Simulation summary

Task: estimate the HISS result for CoPtNi$_{2}$Si$_{4}$ (I4mm) (I4mm ordering, 20% unlike pairs).
Answer: computed electronic band gap 0.0 eV

Task: estimate the HSE06+D3(BJ) result for TlGeS$_{3}$ (P$\bar{3}$1m).
Answer: computed electronic band gap 0.9 eV

Q: What does HSE06 give for Ga2Se3 (R-3)?
A: The computed electronic band gap is 0.0 eV.
As measured, Ga2Se3 (β, Cc) has a band gap of 2.04 eV (77 K, indirect, electroabsorption).

Task: estimate the WC result for Ba$_{2}$SrMgTe$_{4}$ (P2/m).
Answer: computed electronic band gap 1.4 eV

Q: What does PBEsol give for NaScTe$_{2}$ (P6$_{3}$/mmc)?
A: The computed electronic band gap is 0.5 eV.
As measured, NaScTe2 (R-3m) has a band gap of 1.2 eV (powder, optical absorption).

Task: estimate the PBEsol result for K$_{7}$AgO$_{4}$ (Imm2).
Answer: computed electronic band gap 0.4 eV

Q: What does BEEF-vdW give for Sr4PdCuZn2 (P-6m2)?
A: The computed electronic band gap is 0.0 eV.

Task: estimate the r2SCAN result for Ag (Fm-3m) (+1.5% biaxial strain in the (111) plane, other dimensions held).
Answer: computed electronic band gap 0.0 eV
As measured, unstrained Ag (Fm-3m) has a band gap of 0 eV (a metal, no gap).